Computed values

Task: estimate the DFT (PBEsol) result for ordered Ba0.5Sr0.5Bi3 (P4/mmm) (-2% [100] uniaxial strain).
Answer: lattice constant c 10.27 Å, density 9.654 g/cm³, mean distance to the nearest neighbour 3.515 Å, shortest distance from Sr to its first shell of neighbours 3.507 Å, longest distance from Sr to its first shell of neighbours 3.569 Å and mean transverse strain 0.864 %

Task: estimate the DFT (PBEsol) result for 8H-SiC (P63mc) (+1.6% biaxial strain in the (10-10) plane).
Answer: lattice constant c 20.46 Å, density 3.139 g/cm³, mean distance to the nearest neighbour 1.891 Å, shortest distance from C to its first shell of neighbours 1.890 Å, longest distance from C to its first shell of neighbours 1.919 Å and strain normal to the (10-10) plane -0.537 %
Experimentally, unstrained SiC (4-layer polytype, P63mc) has a density of 3.2 g/cm³ (ceramic, sintered, mixed 4H/6H, powder with 1.69 wt% O). Experimentally, unstrained SiC (8H, P63mc) has a = 3.079, c = 20.147 Å.

Task: estimate the DFT (PBEsol) result for β-Si3N4 (+2% (11-20) biaxial strain).
Answer: lattice constant c 2.969 Å, density 3.099 g/cm³, mean distance to the nearest neighbour 1.746 Å, shortest distance from Si to its first shell of neighbours 1.740 Å, longest distance from Si to its first shell of neighbours 1.768 Å and strain normal to the (11-20) plane -1.481 %
As measured, unstrained Si3N4 (P63/m) has a density of 3.2 g/cm³ (ceramic, hot-pressed, >95% Si3N4). As measured, unstrained Si3N4 (β, P63/m) has a = 7.608, c = 2.91 Å.

Q: What does PBE+D3(BJ) give for HgBr (I41/amd)?
A: The lattice constant c is 9.772 Å.

Q: What does PBE+D3(BJ) give for 1T-NiTe2 (P-3m1) (-1.5% biaxial strain in the (10-10) plane)?
A: The lattice constant c is 5.044 Å, the density is 8.131 g/cm³, the mean distance to the nearest neighbour is 2.564 Å, the shortest distance from Te to its first shell of neighbours is 2.564 Å, the longest distance from Te to its first shell of neighbours is 2.576 Å and the strain normal to the (10-10) plane is 1.210 %.
As measured, unstrained NiTe2 (P-3m1) has a density of 7.72 g/cm³ (directly measured). As measured, unstrained NiTe2 (melonite, cadmium iodide type, P-3m1) has a = 3.869, c = 5.308 Å.

Q: What does DFT (PBEsol) give for AlIn2Cu3O6 (P-3m1) (+0.5% (10-10) biaxial strain)?
A: The lattice constant c is 17.42 Å, the density is 6.027 g/cm³, the mean distance to the nearest neighbour is 1.906 Å, the shortest distance from O to its first shell of neighbours is 1.839 Å, the longest distance from O to its first shell of neighbours is 2.029 Å and the strain normal to the (10-10) plane is -0.530 %.

Q: What does DFT (PBE) give for HfZrC2 (R-3m) (-1.2% uniaxial strain along [1-100])?
A: The lattice constant c is 16.25 Å, the density is 9.592 g/cm³, the mean distance to the nearest neighbour is 2.319 Å, the shortest distance from Zr to its first shell of neighbours is 2.336 Å, the longest distance from Zr to its first shell of neighbours is 2.350 Å and the mean transverse strain is 0.254 %.

Task: estimate the PBE+D3(BJ) result for t-Se (-2.4% (10-10) biaxial strain).
Answer: lattice constant c 5.008 Å, density 5.450 g/cm³, mean distance to the nearest neighbour 2.431 Å, shortest distance from Se to its first shell of neighbours 2.427 Å, longest distance from Se to its first shell of neighbours 2.439 Å and strain normal to the (10-10) plane 3.613 %
In experiments on unstrained Se (hexagonal, P3121), the density is 4.8 g/cm³ (300 K). In experiments on unstrained Se (trigonal A8, P3121), a = 4.364, c = 4.959 Å (298 K).

Q: What does DFT (PBEsol) give for LiAsF6 (R-3)?
A: The lattice constant c is 13.19 Å, the density is 3.318 g/cm³, the mean distance to the nearest neighbour is 1.804 Å, the shortest distance from As to its first shell of neighbours is 1.770 Å and the longest distance from As to its first shell of neighbours is 1.770 Å.
In the lab, it shows a = 5.016, c = 13.028 Å (powder XRD).

Task: estimate the DFT (PBEsol) result for CuYTe2 (P3m1) (+1.2% (10-10) biaxial strain).
Answer: lattice constant c 6.862 Å, density 6.169 g/cm³, mean distance to the nearest neighbour 2.684 Å, shortest distance from Cu to its first shell of neighbours 2.562 Å, longest distance from Cu to its first shell of neighbours 2.605 Å and strain normal to the (10-10) plane -0.989 %

Task: estimate the DFT (PBE) result for rutile-type FeF2 (+2% [100] uniaxial strain).
Answer: lattice constant c 3.333 Å, density 4.154 g/cm³, mean distance to the nearest neighbour 2.001 Å, shortest distance from F to its first shell of neighbours 2.001 Å, longest distance from F to its first shell of neighbours 2.147 Å and mean transverse strain -0.817 %
Measurements on unstrained FeF2 (rutile, P42/mnm) find a = 4.696, c = 3.308 Å (single crystal, 298 K, single-crystal X-ray diffraction) and a density of 4.28 g/cm³.

Q: What does DFT (r2SCAN) give for AuI (Cmcm) (remark: doubtful)?
A: The lattice constant c is 3.968 Å.

Task: estimate the DFT (PBE) result for Ge5Si7 (P3m1) (-1.5% (10-10) biaxial strain).
Answer: lattice constant c 19.18 Å, density 3.653 g/cm³, mean distance to the nearest neighbour 2.379 Å, shortest distance from Si to its first shell of neighbours 2.355 Å, longest distance from Si to its first shell of neighbours 2.409 Å and strain normal to the (10-10) plane 0.679 %

Task: estimate the DFT (PBE) result for epsilon-Ti2N (P42/mnm) (+1.5% uniaxial strain along [100]).
Answer: lattice constant c 3.028 Å, density 4.877 g/cm³, mean distance to the nearest neighbour 2.079 Å, shortest distance from Ti to its first shell of neighbours 2.079 Å, longest distance from Ti to its first shell of neighbours 2.090 Å and mean transverse strain -0.531 %
Measurements on unstrained Ti2N (P42/mnm) find a density of 4.913 g/cm³ (X-ray density). Measurements on unstrained Ti2N (rutile, P42/mnm) find a = 4.945, c = 3.034 Å.

Task: estimate the DFT (PBEsol) result for Ba2PCl (R-3m) (+1.6% [11-20] uniaxial strain).
Answer: lattice constant c 22.18 Å, density 4.151 g/cm³, mean distance to the nearest neighbour 3.184 Å, shortest distance from Ba to its first shell of neighbours 3.135 Å, longest distance from Ba to its first shell of neighbours 3.356 Å and mean transverse strain -0.511 %
In experiments on unstrained Ba2PCl (R-3m), a = 4.631, c = 22.71 Å (diffraction). In experiments on unstrained Ba2PCl (anti-α-NaFeO2 type, R-3m), the density is 4.01 g/cm³.

Q: What does DFT (PBEsol) give for Al2NP (P3m1) (+2.4% biaxial strain in the (10-10) plane)?
A: The lattice constant c is 5.916 Å, the density is 2.668 g/cm³, the mean distance to the nearest neighbour is 2.036 Å, the shortest distance from N to its first shell of neighbours is 1.922 Å, the longest distance from N to its first shell of neighbours is 2.086 Å and the strain normal to the (10-10) plane is -1.723 %.

Q: What does DFT (PBE) give for TaMoN (P4/nmm) (-0.8% uniaxial strain along [100])?
A: The lattice constant c is 7.858 Å, the density is 12.92 g/cm³, the mean distance to the nearest neighbour is 2.195 Å, the shortest distance from N to its first shell of neighbours is 2.189 Å, the longest distance from N to its first shell of neighbours is 2.275 Å and the mean transverse strain is 0.223 %.
Measurements on unstrained TaMoN (Z phase, filled θ-CuTi type, P4/nmm) find a = 3.081, c = 7.8 Å.

Task: estimate the rev-vdW-DF2 result for C (R-3m) (+1% [1-100] uniaxial strain).
Answer: lattice constant c 20.56 Å, density 2.193 g/cm³, mean distance to the nearest neighbour 1.426 Å, shortest distance from C to its first shell of neighbours 1.426 Å, longest distance from C to its first shell of neighbours 1.435 Å and mean transverse strain -0.052 %
Experimentally, unstrained C (phase not stated) has a density of 2.25 g/cm³.

Q: What does DFT (PBE) give for FeMnAs (P-62m) (+1.5% (10-10) biaxial strain)?
A: The lattice constant c is 3.392 Å, the density is 7.717 g/cm³, the mean distance to the nearest neighbour is 2.435 Å, the shortest distance from As to its first shell of neighbours is 2.367 Å, the longest distance from As to its first shell of neighbours is 2.600 Å and the strain normal to the (10-10) plane is -1.397 %.
In the lab, unstrained FeMnAs (P-62m) shows a = 6.263, c = 3.544 Å (diffraction).

Q: What does DFT (PBE) give for NbTiBa2O6 (P4/mmm) (-2% [100] uniaxial strain)?
A: The lattice constant c is 8.209 Å, the density is 6.292 g/cm³, the mean distance to the nearest neighbour is 2.182 Å, the shortest distance from Ti to its first shell of neighbours is 2.002 Å, the longest distance from Ti to its first shell of neighbours is 2.062 Å and the mean transverse strain is 0.518 %.

Q: What does PBE+D3(BJ) give for AlBAs2 (P-6m2) (remark: doubtful)?
A: The lattice constant c is 6.665 Å.

Q: What does DFT (PBEsol) give for α-B (-2.4% (10-10) biaxial strain)?
A: The lattice constant c is 12.21 Å, the density is 2.611 g/cm³, the mean distance to the nearest neighbour is 1.696 Å, the shortest distance from B to its first shell of neighbours is 1.633 Å, the longest distance from B to its first shell of neighbours is 1.994 Å and the strain normal to the (10-10) plane is 0.786 %.
Measurements on unstrained B (alpha-rhombohedral, R-3m) find a = 4.907, c = 12.559 Å. Measurements on unstrained B (phase not stated) find a density of 2.3 g/cm³ (293 K).

Task: estimate the DFT (PBEsol) result for AgCuGa2Se4 (I-4) (-2.25% uniaxial strain along [110]).
Answer: lattice constant c 11.33 Å, density 5.729 g/cm³, mean distance to the nearest neighbour 2.421 Å, shortest distance from Ga to its first shell of neighbours 2.422 Å, longest distance from Ga to its first shell of neighbours 2.441 Å and mean transverse strain 0.738 %

Task: estimate the PBE+D3(BJ) result for ZrSn4Se10 (P-3m1) (remark: doubtful).
Answer: lattice constant c 30.15 Å